Calculated properties

- silver niobium nitride AgNbN2 (space group No. 166): DFT (LDA) volume 12.8 Å³ per atom
- Ge3Si5 (space group No. 42): DFT-r2SCAN volume 21.0 Å³ per atom
- molybdenum germanide Mo5Ge3 (space group No. 140), -0.75% [001] uniaxial strain: PET-OMAD-S (machine-learned potential) volume 14.7 Å³ per atom
- silver tin selenide AgSn2Se3 (space group No. 12), ordered, space group Immm: DFT-PBEsol volume 23.6 Å³ per atom
- A15 V3Si (space group Pm-3n), -1% uniaxial strain along [110]: CHGNet 0.3.0 (machine-learned potential) volume 13.0 Å³ per atom [observed: unstrained V3Si (Pm-3n): volume 13.15 Å³/atom (diffraction)]
- Co-Au-Pd-Sn compound CoAuPd4Sn6 (space group No. 164): DFT-r2SCAN volume 20.0 Å³ per atom
- CaI6RbSb (space group No. 149): DFT-r2SCAN volume 48.7 Å³ per atom
- strontium orthoplumbate (space group No. 139): BEEF-vdW volume 17.1 Å³ per atom [observed: Sr2PbO4 (Pbam): volume 15.47 Å³/atom (diffraction)]
- nickel aluminum chloride NiAlCl6 (space group No. 12): rev-vdW-DF2 volume 21.3 Å³ per atom
- silver hafnium fluoride Ag3HfF7 (space group No. 160): PET-MAD-S 1.6 (machine-learned potential) volume 14.0 Å³ per atom
- Cd4OS3 (space group No. 31): SevenNet-l3i5 (machine-learned potential) volume 23.5 Å³ per atom
- LaLuO3 (space group P3m1): DFT-r2SCAN volume 14.6 Å³ per atom
- BaHMgP (space group No. 129): SevenNet-0 (machine-learned potential) volume 23.6 Å³ per atom
- Pd6Se (space group R-3m), +1% uniaxial strain along [1-100]: PET-OMat-S (machine-learned potential) volume 15.7 Å³ per atom
- Fe-Ti-Ga compound FeTi2Ga2 (space group No. 127), biaxial ε∥ = +1.5%, (001) plane: DFT-r2SCAN (remark: doubtful) volume 15.5 Å³ per atom
- C17H15NO4 (space group P1), +2% biaxial strain in the (001) plane: r²SCAN+D3(BJ) volume 9.4 Å³ per atom [observed: unstrained C17H15NO4 (P1): volume 10.02 Å³/atom (293 K, diffraction)]
- Co-Ni-Al compound Co2NiAl (space group No. 123): HSEsol volume 11.3 Å³ per atom
- Ti-Zn-Al compound TiZn2Al5 (space group No. 12), biaxial ε∥ = -1%, (010) plane: DFT-HSE06 volume 15.9 Å³ per atom
- zirconium niobium tin selenide ZrNbSn2Se8 (space group No. 6): rev-vdW-DF2 volume 25.7 Å³ per atom
- Ni3N (space group P6322), +2% biaxial strain in the (10-10) plane: SevenNet-l3i5 (machine-learned potential) volume 10.0 Å³ per atom
- C2H6Cd (space group No. 14): rVV10 volume 10.4 Å³ per atom [observed: volume 11.16 Å³/atom (150 K, diffraction)]
- cadmium magnesium oxide CdMg3O4 (space group No. 166): DFT-r2SCAN volume 10.2 Å³ per atom
- zirconium bismuth antimonide ZrBi2Sb (space group No. 36): MACE-MPA-0 (machine-learned potential) volume 26.9 Å³ per atom
- Al5As4Sb (space group I-4), +1.5% uniaxial strain along [001]: DFT-r2SCAN volume 24.2 Å³ per atom
- thiourea (thiocarbamide) phase VI, at 4 gigapascals: HSE06+D3 volume 8.9 Å³ per atom
- magnesium monosulfide (space group No. 186): DFT (LDA) volume 22.5 Å³ per atom [observed: MgS (Fm-3m): volume 17.61 Å³/atom (diffraction)]
- AlSbSeZn (space group No. 160): Hartree-Fock volume 27.8 Å³ per atom
- Ti2Re2S7Te (space group Pm): r²SCAN+D3(BJ) volume 19.0 Å³ per atom
- Sc6TeO12 (space group R-3), at 8 GPa: DFT-r2SCAN volume 11.0 Å³ per atom
- manganese palladium phosphide MnPd5P (space group No. 123): MACE-MPA-0 (machine-learned potential) volume 15.2 Å³ per atom
- magnesium orthogermanate (space group No. 122): DFT-PBEsol volume 12.1 Å³ per atom [observed: Mg2GeO4 (Fd-3m): volume 10.01 Å³/atom (diffraction)]
- TiW3Si2C6 (space group P3m1): BEEF-vdW volume 12.2 Å³ per atom